Calculated properties

* TiV3C3 in R3m: GAM density of states within about 0.2 eV of the Fermi level 0.708 states/eV per atom
* Co$_{6}$NiGe$_{4}$ in P3m1: optB86b-vdW magnetic moment 0.28 μB/atom
* Ta$_{3}$Co$_{5}$ in Cmmm: DFT (LDA) (remark: doubtful: it includes the strain energy of another functional's geometry) formation energy -0.24 eV/atom
* HfZr$_{3}$Ni$_{2}$Ge$_{2}$Si$_{2}$ in Cm: hybrid DFT (HSE06) density of states within about 0.2 eV of the Fermi level 0.408 states/eV per atom
* stannite copper zinc germanium selenide, under an applied pressure of 0.5 GPa: PET-OMAD-S (machine-learned potential) volume 21.2 Å³/atom [measured: Cu2ZnGeSe4 (I-42m) at ambient pressure: volume = 21.73 Å³/atom (diffraction)]
* CaLaCo$_{4}$As$_{4}$ in P4/mmm: DFT (r2SCAN) magnetic moment 0.36 μB/atom
* GaAlBP3 in Cm: RPA@r2SCAN formation energy -0.47 eV/atom
* selenium in R-3m: PBEsol+D3 volume 23.8 Å³/atom [measured: Se (P21/c): volume = 30.13 Å³/atom (diffraction)]
* Fe2CoPt in I4/mmm: EAM (force field) (remark: without LO-TO splitting) highest zone-center phonon 268 cm-1
* MgZnGa$_{4}$O$_{8}$ in Amm2: hybrid DFT (HSE06) onset of strong absorption (10 per μm) 5.523 eV, reflectance at 589 nm 9.857 %, refractive index at 589 nm 1.915, extinction coefficient at 589 nm 0.000, refractive index at 193 nm 2.192, extinction coefficient at 193 nm 0.268 [measured: Zn0.5Mg0.5Ga2O4 (alloy, spinel, Fd-3m): refractive index = 2.013 (single crystal, at 300 nm, ellipsometry)]
* triclinic MnC18N5H16O4 in P-1, under uniaxial strain of +4.5% in the [001] direction, other dimensions fixed: hybrid DFT (HSE06) electron effective mass 2.75 m_e
* Al$_{2}$SnSe in I-42d: hybrid DFT (HSE06) formation energy -0.31 eV/atom
* antifluorite K2ReCl6 in Fm-3m: DFT (r2SCAN) (remark: not the ground state) magnetic moment 0.33 μB/atom
* C4Cl3CoO4Pb in R3: DFT (r2SCAN) calculated smallest direct gap 2.224 eV
* MgCdZn2Se4 in I-4m2: DFT (r2SCAN) volume 20.4 Å³/atom
* TiNbMo6 in P4/mmm, +1.5% shear strain between [110] and [001]: DFT (r2SCAN) density of states within about 0.2 eV of the Fermi level 0.580 states/eV per atom, energy relative to the unstrained cell 0.811 meV/atom, shear stress 1.057 GPa
* HfNbCoGe$_{2}$ in C2/m, +1% (001) biaxial strain: MACE-MPA-0 (machine-learned potential) volume 16.0 Å³/atom
* CdCr$_{2}$Si$_{2}$O$_{8}$ in P-3c1: PBE+U largest spin moment on one atom 2.880 μB
* hexagonal delafossite ScCuO$_{2}$, +1.5% uniaxial strain parallel to [0001]: hybrid DFT (HSE06) mean transverse strain -0.455 %
* Fe$_{3}$Ni$_{5}$ in Cmmm: EAM (force field) bulk modulus 149 GPa
* Pb3HgTe4 in P-43m: DFT (r2SCAN) volume 45.0 Å³/atom
* PdAg3 in P63/mmc: DFT (LDA) (remark: doubtful: it includes the strain energy of another functional's geometry) formation energy 0.00 eV/atom
* Pt$_{4}$Pd$_{4}$Ga in I4/mmm, cell parameters taken from Pt$_{4}$Ni$_{4}$Ga: DFT (PBEsol) bulk modulus 449 GPa
* MgLaNO in Pca2$_{1}$: SevenNet-0 (machine-learned potential) shear modulus (Hill average) 32.06 GPa, Young's modulus (Hill average) 84.74 GPa, Poisson's ratio (Hill average) 0.322, longitudinal speed of sound in a polycrystal 4.920 km/s, transverse speed of sound in a polycrystal 2.523 km/s, elastic Debye temperature 334.4 K
* K$_{3}$CeAs$_{2}$S$_{8}$ in P2$_{1}$/c: MACE-MPA-0 (machine-learned potential) shear modulus (Hill average) 5.48 GPa, Young's modulus (Hill average) 14.24 GPa, Poisson's ratio (Hill average) 0.300, longitudinal speed of sound in a polycrystal 2.686 km/s, transverse speed of sound in a polycrystal 1.435 km/s, elastic Debye temperature 154.3 K
* Cu2MgCl4 in Aem2: DFT (PBEsol) formation energy -0.99 eV/atom
* Ba$_{2}$MnO$_{3}$ in P-3m1, under an applied pressure of 4 GPa: hybrid DFT (HSE06) volume 16.5 Å³/atom [measured: Ba2MnO3 (Cc) at ambient pressure: volume = 17.88 Å³/atom (diffraction)]
* hexagonal close-packed aluminum, +1.8% shear, axes [0001] and [11-20]: DFT (PBEsol) density of states within about 0.2 eV of the Fermi level 0.422 states/eV per atom, mean Fermi velocity 14.57 10⁵ m/s
* L12 Fe$_{3}$Ga in Pm-3m: SCAN density of states within about 0.2 eV of the Fermi level 0.419 states/eV per atom, mean Fermi velocity 3.502 10⁵ m/s, spin polarisation near the Fermi level -51.73 %, largest spin moment on one atom 2.517 μB [measured: Fe3Ga (Fm-3m): ordered moment = 2.18 μB (for Fe, 298 K, site D)]
* AgH$_{4}$C$_{2}$N$_{3}$Se$_{2}$ in P2$_{1}$/c, cell parameters taken from AgH$_{4}$C$_{2}$N$_{3}$S$_{2}$: revPBE0 calculated band gap 3.81 eV
* Pb2SnZnTe4 in P4/mmm: TPSS density of states within about 0.2 eV of the Fermi level 0.205 states/eV per atom
* ZrNiGe$_{4}$ in P4/mmm: PET-OMat-S (machine-learned potential) formation energy -0.23 eV/atom